Calculated properties

1. Cs2OsO2Cl4 [I4/mmm]: r2SCAN+rVV10 elastic shear modulus 8 GPa, Young's modulus (Y) 21 GPa
2. AgScTe2 [I-42d]: HSE06 net magnetic moment μ 0.00 μB per atom
3. LaPtTe [Pnma]: PBE mean atomic volume 29.2 Å³ per atom
4. K2Pb2BiSb [P3m1]: r2SCAN net magnetic moment μ 0.00 μB per atom
5. Na4WFe2As4 [I-42m]: r2SCAN+rVV10 net magnetic moment μ 0.00 μB per atom
6. delafossite AgScO2 [R-3m]: r2SCAN+rVV10 calculated VBM–CBM gap 2.50 eV; vs expt.: optical gap 3.8 eV (powder, diffuse reflectance)
7. MnCoAs [P-62m]: r2SCAN mass density 7.95 g/cm3, formation energy with respect to competing phases 50 meV/atom, cohesive energy E_c 3.89 eV/atom, Fermi-level density of states 0.47 per eV per atom
8. AlSiTe3 [R-3]: HSE06+D3 net magnetic moment μ 0.00 μB per atom
9. Cr3Ir3SiP2 [Amm2]: PBE formation energy with respect to competing phases 17 meV/atom
10. RbK3O2 [P-4m2], start: HSE06: GW (G0W0 from HSE06) calculated VBM–CBM gap 3.93 eV
11. NiGa3S6 [P1]: r2SCAN net magnetic moment μ 0.00 μB per atom
12. Na2TcCl6 [R-3]: r2SCAN+rVV10 ΔE_f -1.55 eV/atom
13. V3CP [Cmcm]: r2SCAN mass density 5.81 g/cm3, formation energy with respect to competing phases 11 meV/atom, cohesive energy E_c 5.80 eV/atom, Fermi-level density of states 0.69 per eV per atom
14. HfTeSe [P3m1]: r2SCAN ΔE_f -1.27 eV/atom
15. KSi2N3 [Cmc2_1]: r2SCAN ε_∞ (r2SCAN) 4.18
16. Ca3SeS2 [P-3m1]: r2SCAN calculated VBM–CBM gap 2.56 eV